DFT results

orthorhombic MnTh₂N₃ (Immm, no. 71), (001) face
functional: DFT (r2SCAN)
work function: 2.35 eV

rock-salt calcium monotelluride
functional: DFT (r2SCAN)
volume per atom: 32.5 Å³ per atom
measured: volume 31.93 Å³/atom (diffraction)

monoclinic CuNbO₄ (P2/c, no. 13)
functional: DFT (r2SCAN)
formation energy per atom: -1.87 eV/atom

cubic Pt₃Hg₂Se₂ (I2₁3, no. 199)
functional: DFT (r2SCAN)
theoretical density: 13.06 g/cm³
crystal binding energy relative to isolated atoms: 3.42 eV/atom
Fermi-level density of states: 0.594 per eV per atom

cubic Nb₆NiCu (Pm3̄, no. 200)
functional: DFT (r2SCAN)
computed bandgap: 0.00 eV

monoclinic Co₂GaTaS₆ (P2₁/m, no. 11)
functional: r²SCAN+rVV10
computed bandgap: 0.73 eV

trigonal GaSnTaS₅ (P3m1, no. 156)
functional: r²SCAN+rVV10
volume per atom: 21.4 Å³ per atom

ZnGe2(NH3)2(CH3)2SeS3 (P1), (100) surface
functional: DFT (r2SCAN)
remark: may be polar
surface energy per unit area: 0.19 J m-2

monoclinic Ca₃Ga₃As₄ (C2/m, no. 12)
functional: DFT (r2SCAN)
net magnetic moment μ: 0.00 μB per atom

triclinic NaFe₄N₄ (P1, no. 1), (001) face
functional: DFT (r2SCAN)
remark: may be polar
surface energy per unit area: 0.99 J m-2

rhombohedral SiB₂CS₂ (R3m, no. 160)
functional: hybrid DFT (HSE06)
computed smallest direct gap: 4.22 eV

Au2GeMoO6 (C2221)
functional: DFT (r2SCAN)
theoretical density: 8.12 g/cm³
crystal binding energy relative to isolated atoms: 4.61 eV/atom
Fermi-level density of states: 0.094 per eV per atom

monoclinic FeOsO₄ (P2/c, no. 13)
functional: r²SCAN+U
shear modulus: 99 GPa
elastic modulus: 257 GPa

monoclinic SnGeS₃ (P2₁/m, no. 11)
functional: r²SCAN+rVV10, harmonic
r2SCAN-calculated lowest optical vibrational frequency at Γ (minus sign for imaginary modes): 31 1/cm
max. phonon frequency at q = 0 (r2SCAN, without NAC): 421 1/cm
lowest cell-doubling phonon frequency (r2SCAN, negative if imaginary): 8 1/cm
frequency of the most unstable phonon mode from r2SCAN (negative, or 0 if all modes are stable): 0 1/cm
upper limit of the r2SCAN phonon spectrum: 428 1/cm
average phonon frequency (r2SCAN): 202 1/cm
measured: SnGeS3 (P21/c): highest zone-centre phonon 432 cm⁻¹ (single crystal, 4.2 K, unpolarised Raman scattering)

hexagonal BaBeB₄O₈ (P6₃mc, no. 186)
functional: DFT (r2SCAN)
theoretical density: 3.96 g/cm³
energy relative to competing phases: 78 meV atom⁻¹
crystal binding energy relative to isolated atoms: 6.52 eV/atom

Y4InN5 (I4/m)
functional: DFT (PBEsol)
theoretical density: 6.40 g/cm³
energy relative to competing phases: 48 meV atom⁻¹

monoclinic Mg₃BeO₄ (Cm, no. 8)
functional: hybrid DFT (HSE06)
energy relative to competing phases: 51 meV atom⁻¹

orthorhombic CaYCuO₃ (Pbcm, no. 57)
functional: DFT (r2SCAN)
volume per atom: 14.9 Å³ per atom

hexagonal SrAuAs (P6₃/mmc, no. 194)
functional: DFT (r2SCAN)
net magnetic moment μ: 0.00 μB per atom

tetragonal WCo (P4/mmm, no. 123)
functional: DFT (r2SCAN)
largest atom-resolved magnetic moment: 1.42 μ_B
magnetic polarization J: 0.00 T
absolute value of the spin polarization at EF: 0.00 %

monoclinic SrV₃Si₂ (P2/m, no. 10)
functional: DFT (r2SCAN)
formation energy per atom: -0.46 eV/atom

trigonal ScW₂Re₂C₄ (P3̄m1, no. 164)
functional: DFT (r2SCAN)
volume per atom: 11.0 Å³ per atom

TlZn2AuO4 (R-3m)
functional: DFT (r2SCAN)
weight loss as zinc in the first decomposition step: 11.0 %

bridgmanite (magnesium metasilicate) (Pnma, no. 62)
functional: DD-RSH-CAM
offset of the lowest direct gap above the band gap calculated with DD-RSH-CAM: 0.04 eV

tetragonal MgSbTe (P4/mmm, no. 123)
functional: r²SCAN+rVV10
formation energy per atom: -0.44 eV/atom

monoclinic tungsten(V) oxide (Cm, no. 8)
functional: LDA+U
spin-spiral twist rate from the generalised Bloch theorem: 168 ° per nm

monoclinic In₅BiSe (P2₁/m, no. 11)
functional: r²SCAN+rVV10
formation energy per atom: -0.15 eV/atom

orthorhombic K₂TiO₂Te (Cmcm, no. 63)
functional: r²SCAN+rVV10
formation energy per atom: -2.21 eV/atom

Nb15Al3Sn2 (R-3)
functional: DFT (r2SCAN)
volume per atom: 17.9 Å³ per atom

YBiIrSe5 (Pm)
functional: r²SCAN+rVV10
theoretical density: 7.20 g/cm³
energy relative to competing phases: 61 meV atom⁻¹
crystal binding energy relative to isolated atoms: 4.42 eV/atom
Fermi-level density of states: 0.11 per eV per atom

Ba2InNbO6 (Fm-3m)
functional: AFQMC on the volume (with the RPA's size correction)
V0 (AFQMC): 14.16 Å³ per atom
AFQMC volume correction: -1.2 %
AFQMC bulk modulus: 165 GPa

perovskite-type RbNbO3 (Amm2)
functional: DFT (r2SCAN)
volume per atom: 13.8 Å³ per atom
measured: volume 13.63 Å³/atom (300 K, diffraction)